Simulation summary

According to r2SCAN+rVV10, Sb$_3$Te$_2$Se$_2$ (space group C2/m, no. 12) has a Wulff shape elongation of 1.05, a flatness of the minimum-surface-energy crystal shape of 1.32, a percentage area of the main crystallographic form in the equilibrium habit of 36 %, an average surface energy of the equilibrium crystal shape of 0.262 J m⁻², a formation energy E$_f$ of 5 nm NPs of -0.061 eV atom⁻¹ and a Wulff crystal sphericity of 0.91.
At the PBE0 level, trirutile-type magnesium tantalate shows a calculated smallest direct band-gap energy E$_g$,dir of 5.26 eV and a crystal density of 7.82 g/cm3. In experiments on it, the band gap is 4.28 eV (absorption edge in optical transmission).